Computed values

BeCuGaSe3 (space group Cc), -0.5% biaxial strain in the (001) plane
functional: hybrid DFT (HSE06)
theoretical smallest direct gap: 2.209 eV
energy relative to the unstrained cell: 0.555 meV/atom
mean in-plane stress, positive in tension: -0.767 GPa

Ba2ZnGa (space group Imm2)
functional: PET-OMat-S (machine-learned potential)
shear modulus (Hill average): 11.78 GPa
Young's modulus (Hill average): 30.18 GPa
Poisson's ratio (Hill average): 0.280
longitudinal speed of sound in a polycrystal: 2.718 km/s
transverse speed of sound in a polycrystal: 1.502 km/s
elastic Debye temperature: 156.0 K

β-InSe, initial symmetry P63/mmc
functional: HSE06+D3(BJ)
theoretical band gap: 1.22 eV
experimental value: band gap = 1.34 eV (as the energy of the lowest free exciton, at 17 K, by optical absorption, on a single crystal)

beta-cristobalite SiO2 (space group I-42d), +2.4% biaxial strain in the (100) plane
functional: optB88-vdW
theoretical smallest direct gap: 5.348 eV
experimental value: unstrained SiO2 (P42/mnm): optical gap = 8.75 eV (single crystal, 290 K, optical absorption threshold)

TiSCl (space group C2/m)
functional: r2SCAN+rVV10
volume: 20.2 Å³ per atom

ordered Ba0.25Ca0.75S (space group Cmmm), in the unit cell of SrCa3S4
functional: DD-PBE0
theoretical band gap: 3.34 eV

HfTiRuNi (space group P4mm)
functional: PET-OMat-S (machine-learned potential)
lowest optical phonon at the zone centre (negative if imaginary): 103.9 cm⁻¹

Ti4Au (space group Fmmm)
functional: PET-OMat-S (machine-learned potential)
remark: without LO-TO splitting
highest zone-center phonon: 263 cm⁻¹

CoFe5 (space group Amm2), in the unit cell of CoNi5
functional: DFT (PBEsol)
remark: doubtful
magnetic moment: 0.13 μB per atom

ordered Cu5Al0.5In0.5 (space group P-62m), +1% biaxial strain parallel to (0001)
functional: DFT (r2SCAN)
volume: 12.6 Å³ per atom

SnZnSSe (space group P2/m)
functional: MACE-MPA-0 (machine-learned potential)
volume: 22.1 Å³ per atom

Zr4PdPtNi2Si4 (space group Pm)
functional: hybrid DFT (HSE06)
theoretical band gap: 0.96 eV

CsMg4SbBi2 (space group P4/mmm)
functional: DFT (r2SCAN)
bulk modulus: 23 GPa

Ir2Pt2Ni3Al7 (space group P4/mmm)
functional: DFT (LDA)
theoretical band gap: 0.00 eV

Co4Al3Si (space group P4/mmm)
functional: DFT (r2SCAN)
volume: 11.1 Å³ per atom

FeHgO (space group C2/m), ferromagnetic
functional: DFT (PBEsol)
lattice constant a: 8.786 Å
lattice constant b: 3.603 Å
lattice constant c: 6.188 Å
density: 9.476 g/cm³
mean distance to the nearest neighbour: 2.112 Å
β of the conventional cell: 102.9 °

ordered W0.6Mo0.4 (space group Fmmm), +1.5% [001] uniaxial strain
functional: EAM (force field)
energy relative to the unstrained cell: 4.113 meV/atom
uniaxial stress, positive in tension: 5.557 GPa

Ba4O2TeSe (space group Amm2)
functional: DFT (r2SCAN)
electron effective mass: 0.44 electron masses

LuZnPO (space group R-3m), +2.4% [0001] uniaxial strain
functional: MACE-MPA-0 (machine-learned potential)
energy relative to the unstrained cell: 4.445 meV/atom
uniaxial stress, positive in tension: 3.607 GPa

C13H12N2O2 (space group P-1), +0.8% biaxial strain parallel to (001)
functional: r2SCAN+D4
hole mass (harmonic mean over directions): 4.478 m_e
energy relative to the unstrained cell: 0.031 meV/atom
mean in-plane stress, positive in tension: 0.049 GPa

Ta5Mn3 (space group P4/mmm), +2.25% [001] uniaxial strain
functional: DFT (r2SCAN)
mean transverse strain: -0.604 %

La3In4Ge2 (space group C2/m)
functional: DFT (LDA)
volume: 26.1 Å³ per atom

TaRuCoGa (space group P-42m)
functional: DFT (PBEsol)
formation energy: -0.41 eV per atom

Hf4RuRh (space group P4/mmm)
functional: DFT (r2SCAN)
remark: doubtful
lattice constant c: 10.49 Å